Cd2Zn4SeTe5 [P3m1] by HSE06 => calculated lowest direct band-gap energy E_dir 1.204 eV, hole eff. mass (directional harmonic avg.) 0.305 m0
Hf2SnSSe5 [Cm] by M06-HF => calculated lowest direct band-gap energy E_dir 5.482 eV
chalcopyrite magnesium silicon diphosphide by LDA => calculated lowest direct band-gap energy E_dir 1.204 eV; vs expt.: band gap 2.34 eV (chalcopyrite, UV-vis-NIR transmittance)
C5H11NO2 [P21/c], under 6 GPa pressure by rVV10 => calculated lowest direct band-gap energy E_dir 5.551 eV
Rb2TlBr3 [Immm] by RS-DDH => calculated lowest direct band-gap energy E_dir 5.699 eV
chalcopyrite CGSe [I-42d], applied [110]–[001] shear of +3.6% by HSE06 => calculated lowest direct band-gap energy E_dir 1.331 eV, strain energy 3.780 meV per atom, shearing stress (τ) 1.526 GPa; vs expt.: unstrained CuGaSe2 (I-42d): band gap 1.68 eV (bulk)
HfPt2S6 [C2/m] by HSE06+D3(BJ) => calculated lowest direct band-gap energy E_dir 2.137 eV
Cs5HF4 [C2/m] by HSE06 => calculated lowest direct band-gap energy E_dir 4.696 eV
CdBr3 [C2] by TASK => calculated lowest direct band-gap energy E_dir 2.980 eV
SeOH2 [Pca21] by rev-vdW-DF2 => calculated lowest direct band-gap energy E_dir 2.072 eV
SrGe2I6 [C2/m], (001) in-plane biaxial strain of -2% by evGW0@r²SCAN => calculated lowest direct band-gap energy E_dir 3.629 eV
ordered Sc0.5Al0.5N [C2/m] by r²SCAN0 => calculated lowest direct band-gap energy E_dir 3.932 eV
K2NaGeOF5 [I4mm], +2.25% biaxial strain in the (110) plane, other dimensions held by PBEsol => calculated lowest direct band-gap energy E_dir 3.249 eV
Y2SiCrO8 [I-4], on the lattice of Y2SiMoO8 by HSE06 => calculated lowest direct band-gap energy E_dir 2.308 eV, hole eff. mass (directional harmonic avg.) 3.927 m0
ordered ZnS0.5Se0.5 [R3m] by HSE06@PBE => calculated lowest direct band-gap energy E_dir 2.515 eV
Pb2HgS2Cl2 [C2/m], ε_biax = +3% in the (001) plane, all other strains zero by SG4 => calculated lowest direct band-gap energy E_dir 2.265 eV
ordered InTe0.5Se0.5 [P3m1] by r²SCAN+rVV10 => calculated lowest direct band-gap energy E_dir 0.535 eV
In2TiF6 [P-3m1], +2.4% uniaxial strain along [1-100], other dimensions held by HSE06 => calculated lowest direct band-gap energy E_dir 3.673 eV, strain energy -0.437 meV per atom, uniaxial stress (+ tensile, − compressive) 0.111 GPa
barium monosulfide [P63/mmc], applied [0001]–[11-20] shear of +4.5% by SCAN0 => calculated lowest direct band-gap energy E_dir 4.027 eV; vs expt.: unstrained BaS (NaCl type, Fm-3m): smallest direct gap 3.94 eV (single crystal, 2 K, direct gap at X point)
InGaAl2BSb5 [Cm] by HSE06 => calculated lowest direct band-gap energy E_dir 0.649 eV, hole eff. mass (directional harmonic avg.) 0.142 m0
ordered WSSe0.5Te0.5 [P3m1] by PBE0@PBE => calculated lowest direct band-gap energy E_dir 2.541 eV
InAl4N2P3 [R3m], (0001) in-plane biaxial strain of +2% by B1WC => calculated lowest direct band-gap energy E_dir 0.774 eV
nickelous chloride [P21/c], in the PdCl2 lattice by MN15 => calculated lowest direct band-gap energy E_dir 4.892 eV; vs expt.: unstrained NiCl2 (R-3m): band gap 4.7 eV (single crystal, 100 K, photoconductivity)
Pb4GaTaO8 [Cmmm], at 4 GPa by HSE06 => calculated lowest direct band-gap energy E_dir 2.629 eV, hole eff. mass (directional harmonic avg.) 0.482 m0
Pb3SeTe2 [I4/mmm], under 3 GPa pressure by HSE06 => calculated lowest direct band-gap energy E_dir 0.687 eV
Y3Ga3In2N8 [P2/m] by HSE06 => calculated lowest direct band-gap energy E_dir 2.398 eV
RhBiTe [P213], at 3 GPa by HSE06 => calculated lowest direct band-gap energy E_dir 0.672 eV
Zr2N2Te [Immm] by HSE06 => calculated lowest direct band-gap energy E_dir 1.326 eV
Au2CdGeS4 [Pmn21] by PBE0 => calculated lowest direct band-gap energy E_dir 2.991 eV, 50th-percentile optical transition energy 6.787 eV
NaLaAg2Cl6 [R3], under 6 GPa pressure by evGW0@PBEsol => calculated lowest direct band-gap energy E_dir 4.891 eV
AlGa3P2As2 [Cm], at 3 GPa by HSE06@PBE => calculated lowest direct band-gap energy E_dir 2.252 eV
Ba2Cu2Cd2O5 [C2/m] by HSE06 => calculated lowest direct band-gap energy E_dir 1.886 eV, Voigt–Reuss–Hill shear modulus 18.95 GPa, Young's modulus (Voigt–Reuss–Hill average) 52.48 GPa, νH 0.385, polycrystalline longitudinal sound velocity 3.830 km s⁻¹, polycrystalline transverse sound velocity 1.657 km s⁻¹